Calculated properties

TiO2 (space group Pnma) (-1% biaxial strain in the (010) plane) was studied in revTPSS, where its calculated E_g (direct) equals 3.241 eV. In the lab, unstrained TiO2 (anatase, I41/amd) shows a smallest direct gap of 3.5 eV.
Within HSE06@PBE, AgI3Na2 (space group P-3m1) ((0001) in-plane biaxial strain of -0.8%) is found to have a calculated E_g (direct) of 3.587 eV.
AgCu5I6 (space group Pm) was studied in DFT-PBE, where its calculated E_g (direct) equals 1.055 eV.
Within DFT-PBEsol, ilmenite-type MgO3Sn (uniaxial [0001] strain of +1.5%, laterally clamped) is found to have a calculated E_g (direct) of 2.841 eV.
Al3InO8Zn2 (space group R-3m) was studied in DFT-HSE06, where its calculated E_g (direct) equals 4.716 eV.
Within rSCAN, KNbSe3 (space group R3m) (at a pressure of 4.5 GPa) (remark: doubtful: the gap is so narrow that the bands may be crossed or inverted) is found to have a calculated E_g (direct) of 0.803 eV.
Within DFT-HSE06, Hf2O6Ti (space group Immm) is found to have a calculated E_g (direct) of 3.247 eV.
2H-SiC (space group P63mc) (+1.5% biaxial strain in the (0001) plane, other dimensions held) was studied in PBE0@PBE, where its calculated E_g (direct) equals 5.538 eV. Experiment gives unstrained SiC (cubic, F-43m) a smallest direct gap of 6.0 eV (300 K).
Within GW (G₀W₀@PBE), AlCl4Cu (space group Cmmm) (at a pressure of 6 GPa) is found to have a calculated E_g (direct) of 3.159 eV. When AlCl4Cu (P-42c) at ambient pressure is measured, the optical gap is 4.39 eV (powder, diffuse reflectance).
AlGa3N4 (space group P3m1) was studied in HSE06@PBE, where its calculated E_g (direct) equals 3.646 eV. As measured, AlGa3N4 (alloy, P63mc) has a band gap of 3.95 eV (film, 106 nm, 300 K, spectroscopic ellipsometry).
Within PBE+D3(BJ), a sheet of MgCaCl4 is found to have a calculated E_g (direct) of 5.519 eV.
Al2Ga3InN6 (space group P-4m2) ((110) in-plane biaxial strain of -2.25%) was studied in HSE06@PBE, where its calculated E_g (direct) equals 2.572 eV.
InGa3Te4 (space group P3m1) (-1.6% biaxial strain in the (0001) plane) was studied in DFT (LDA), where its calculated E_g (direct) equals 0.465 eV.
Within PBE+D3, Ba2InSbSe5 (space group Cmc2_1) ((001) in-plane biaxial strain of -3%) is found to have a calculated E_g (direct) of 1.495 eV.
alpha-O5SV (AFM stacking of FM (100) layers) was studied in B3LYP, where its calculated E_g (direct) equals 4.009 eV and its highest spin moment of any atom equals 1.028 μ_B.
Sb2Se2Te (space group R3m) (under biaxial strain of +3% in the (0001) plane, other dimensions fixed) was studied in PBE0 (remark: doubtful: the step to a band edge, which was taken from another method's bands, may not hold here), where its calculated E_g (direct) equals 0.725 eV.
Within DFT-PBEsol, Al6GaP7 (space group Cm) (under biaxial strain of -3% in the (010) plane, other dimensions fixed) is found to have a calculated E_g (direct) of 1.455 eV.
Within PBE0, GeO4Ti (space group P-42_1m) ((001) in-plane biaxial strain of -1.5%) is found to have a calculated E_g (direct) of 3.954 eV.
Within rev-vdW-DF2, CdGeO4Sn2 (space group Cm) (at a pressure of 1.5 GPa) is found to have a calculated E_g (direct) of 0.794 eV.
Al3GaN6Sc2 (space group Cm) was studied in DFT-PBEsol, where its calculated E_g (direct) equals 3.008 eV.
S7Sn3TeTi (space group R3m) was studied in DFT-PBE (remark: doubtful: the gap is so narrow that the bands may be crossed or inverted), where its calculated E_g (direct) equals 0.320 eV.
Mo2SSe7W2 (space group P3m1) ((0001) in-plane biaxial strain of -0.8%) was studied in PBE0@PBE, where its calculated E_g (direct) equals 2.249 eV.
AgAuF4 (space group I4/mcm) was studied in DFT (LDA), where its calculated E_g (direct) equals 1.102 eV.
Within HSE06@PBE, Ca2LaO6Ta (space group Pmm2) (at a pressure of 2 GPa) is found to have a calculated E_g (direct) of 3.967 eV.